Calculated properties

Compound & Symmetry & Case & measured & Theory & Remark & Result \\
\hline
CaSrZr$_2$O$_6$ & P4/mmm & - & - & GGA-PBE & - & calculated density 4.696 g/cc; ⟨d$_{NN}$⟩ 2.244 Å; lattice parameter along the a axis 4.157 Å; lattice parameter c 8.312 Å; average distance from the Zr site to its 6 nearest neighbors 2.078 Å \\
Ga6P2AsSb3 & Pmm2 & on the lattice of In6P2AsSb3 & - & PET-OMAD-S (machine-learned potential) & - & bulk modulus K 19 GPa \\
FeB-type HfSi & Pnma & -3% isotropic strain within the (001) plane & - & rev-vdW-DF2 & - & density of electronic states g(E) within roughly 0.2 eV on either side of the Fermi level 0.244 states/eV per atom \\
KLaTi$_2$O$_6$ & Amm2 & +2% isotropic strain within the (001) plane & - & PET-MAD-S 1.6 (machine-learned potential) & - & strain-induced change in total energy 10.30 meV/atom; mean in-plane stress σ$_∥$ (positive = tensile) 6.607 GPa \\
Zr3Ge3N8 & C2 & -0.5% biaxial strain in the (100) plane & - & GGA-PBEsol & - & average electron effective mass 0.61 m₀ \\
monoclinic Al1 Ga2 In1 N3 P1 & Pm & -3% biaxial strain in the (001) plane & - & SevenNet-0 (machine-learned potential) & - & strain-induced change in total energy 13.65 meV/atom; mean in-plane stress σ$_∥$ (positive = tensile) -5.034 GPa \\
Ga2TeSe & - & sheet, +2% uniaxial strain along a shortest lattice vector, other dimensions held & - & GGA-PBE & without LO-TO splitting & highest Γ-point phonon frequency 275 1/cm \\
CdZnSe2 & P3m1 & - & - & GGA-PBEsol & - & calculated density 5.522 g/cc; ⟨d$_{NN}$⟩ 2.493 Å; lattice parameter along the a axis 4.129 Å; lattice parameter c 6.839 Å; average distance from the Se site to its 4 nearest neighbors 2.544 Å \\
CoAg$_2$Cu & P$\bar{6}$m2 & - & - & r²SCAN & doubtful: it includes the strain energy of another functional's geometry & E$_{form}$ 0.29 eV atom⁻¹ \\
ordered Hg$_{0.5}$Mg$_{0.5}$Se & P3m1 & - & - & PET-OMat-S (machine-learned potential) & - & E$_{form}$ -0.71 eV atom⁻¹ \\
AlBAs$_2$ & P$\bar{6}$m2 & - & - & GGA-PBEsol & doubtful & density of electronic states g(E) within roughly 0.2 eV on either side of the Fermi level 0.055 states/eV per atom \\
ordered Hf$_{0.75}$Zr$_{0.25}$O$_2$ & Amm2 & +1.5% isotropic strain within the (001) plane & - & GGA-PBE & - & lattice parameter along the a axis 3.652 Å; b lattice parameter 7.300 Å; lattice parameter c 10.43 Å; calculated density 9.018 g/cc; ⟨d$_{NN}$⟩ 2.081 Å; shortest Hf nearest-neighbour distance 2.076 Å \\
ScGa2AlN4 & P3m1 & - & - & WC & - & average electron effective mass 0.24 m₀ \\
CuPt-ordered In$_{0.5}$Ga$_{0.5}$Sb & R3m & - & - & revPBE & doubtful: it includes the strain energy of another functional's geometry & E$_{form}$ -0.16 eV atom⁻¹ \\
ordered HfS$_{0.25}$Se$_{1.75}$ & P3m1 & +2% biaxial strain in (0001), no Poisson relaxation & - & HSE06@PBE & - & computed electronic band gap 1.46 eV \\
Au$_2$SnSe$_3$ & Imm2 & - & - & GGA-PBEsol & - & lattice parameter along the a axis 4.363 Å; b lattice parameter 12.48 Å; lattice parameter c 5.856 Å; calculated density 7.805 g/cc; ⟨d$_{NN}$⟩ 2.542 Å \\
zinc blende ZnS & F$\bar{4}$3m & +2% isotropic strain within the (001) plane & unstrained ZnS (F-43m): volume = 19.78 Å³/atom (diffraction) & Stillinger-Weber (force field) & - & volume 20.0 A^3/atom \\
Ge$_4$SSe$_2$Te & Pm & +2% biaxial strain in (001), no Poisson relaxation & - & LDA & - & computed electronic band gap 0.70 eV \\
Suzuki phase Na$_6$CdCl$_8$ & - & - & - & PBE+D3 & - & computed electronic band gap 4.31 eV \\
BaInO$_2$I & Cmcm & - & - & SevenNet-0 (machine-learned potential) & - & minimum optical phonon frequency ω$_{min}$ at the Γ point (imaginary modes negative) 48.40 1/cm \\
CoNiB$_2$ & Amm2 & +3% isotropic strain within the (001) plane & - & LDA & - & computed electronic band gap 0.00 eV \\
Ag9In2Sn & P-3m1 & - & - & GGA-PBEsol & - & volume 17.9 A^3/atom \\
WSSe & P-6m2 & - & - & LDA & - & direction-averaged hole mass m$_h$ (harmonic mean) 0.715 m₀ \\
Ti$_2$CCl$_2$ & P$\bar{3}$m1 & - & - & r2SCAN+rVV10 & - & volume 15.4 A^3/atom \\
anti-K2NiF4-type Sr$_4$Sb$_2$O & - & - & - & r²SCAN & - & volume 30.8 A^3/atom \\
TiSi$_2$O$_6$ & C222 & [001], [100] shear strain component = +4.5% & - & HSE & - & computed direct band gap 5.894 eV \\
Li2HgPb & P63/mmc & on the lattice of Li2MgPb & - & r²SCAN & doubtful & density of electronic states g(E) within roughly 0.2 eV on either side of the Fermi level 0.075 states/eV per atom \\
BaSrTi$_2$O$_6$ & P4/mmm & - & - & GGA-PBE & - & E$_{form}$ -3.14 eV atom⁻¹ \\
BeBr$_2$ & Ibam & - & - & PBE+D3 & - & computed direct band gap 5.516 eV \\
In$_3$BAs$_4$ & Pm & +1.5% [010] uniaxial strain & - & GGA-PBE & - & volume 25.3 A^3/atom \\
RbZn$_2$BO$_3$F$_2$ & R32 & - & - & GGA-PBE & - & average electron effective mass 0.55 m₀ \\
tetragonal BaTiO3 & P4mm & -2.4% uniaxial strain along [110] & unstrained BaTiO3 (tetragonal, P4mm): band gap = 3.3 eV & GGA-PBEsol & - & computed electronic band gap 1.77 eV \\